First-principles data

compound, space group, system, functional, remark, result, lab value
wurtzite MgTe(10-10) slab, No. 186, 7.9 Å slab, r2SCAN meta-GGA, -, mean distance to the nearest neighbour 2.717 Å; distance between the film's outermost nuclei 5.777 Å; shortest distance between two atoms 2.673 Å, -
rock-salt LiBr, Fm-3m, "(001) surface, 10.8 Å film", DFT-LDA, -, ionization energy 6.73 eV, -
chalcopyrite AgGaS2(110) slab, -, 8.2 Å slab, HSE06+D3(BJ)-ATM, -, calculated band gap 2.72 eV, bulk AgGaS2 (I-42d): band gap = 2.56 eV
NbNBr, No. 156, -, DFT-LDA, -, formation energy -0.99 eV/atom, -
ordered Ta0.5Nb0.5C(11-20) slab, No. 187, 5.5 Å slab, DFT (PBEsol), -, surface energy 2.34 J/m2, -
Ga3AsSb2, No. 156, -, DFT (PBE), doubtful, density of states within about 0.4 eV of the Fermi level 0.058 states/eV per atom, -
ZrTaB4, No. 191, "Hf_Zr, 1 of 4 replaced", DFT (PBEsol), -, lattice constant a 3.116 Å; lattice constant c 6.765 Å; mean distance from the doped site to its 12 nearest neighbours 2.504 Å; change in volume per atom -0.424 %, -
HfCo2Si(110) slab, No. 123, 5.9 Å slab, DFT (PBEsol), -, mean distance to the nearest neighbour 2.431 Å; distance between the film's outermost nuclei 4.501 Å; shortest distance between two atoms 2.267 Å, -
α-Ga2O3, R-3c, -, PBE0@PBE, -, calculated band gap 5.13 eV, "band gap = 5.1 eV (α, corundum)"
K3NaTe2O8, P-3m1, -, DFT (PBEsol), -, formation energy -1.43 eV/atom, -
V3CN2(10-10) slab, No. 164, 5.1 Å slab, DFT (PBE), -, mean distance to the nearest neighbour 1.873 Å; distance between the film's outermost nuclei 4.116 Å; shortest distance between two atoms 1.811 Å, -
A-La2O3, -, -, LAK, -, calculated widest gap near the Fermi level 4.318 eV; calculated gap between filled and empty levels 4.318 eV, band gap = 5.7 eV
vacancy-ordered double perovskite Cs2PtCl6, No. 225, -, r2SCAN meta-GGA, -, lattice constant a 10.34 Å; density 4.048 g/cm³; mean distance to the nearest neighbour 2.634 Å; mean distance from Cs to its 12 nearest neighbours 3.664 Å, "a = 10.215 Å (299 K, X-ray powder diffraction), density = 4.197 g/cm³"
YSe, No. 139, "P_Se, -2.4% biaxial strain in the (001) plane, 1/16 doping", r2SCAN meta-GGA, -, density of states within about 0.4 eV of the Fermi level 0.447 states/eV per atom, -
beta-K2CO3, -, "B_C, 8.33% B doping", r2SCAN meta-GGA, -, net spin moment of the cell 1 μB; largest spin moment on one atom 0.218 μB, -
InGa3Al2Sb6, No. 156, "neutral Vac_Sb (site 5 of 6), relative to the pure elements, supercell of 36 atoms", DFT-LDA, doubtful: it includes the strain energy of another functional's geometry, formation energy 3.62 eV, -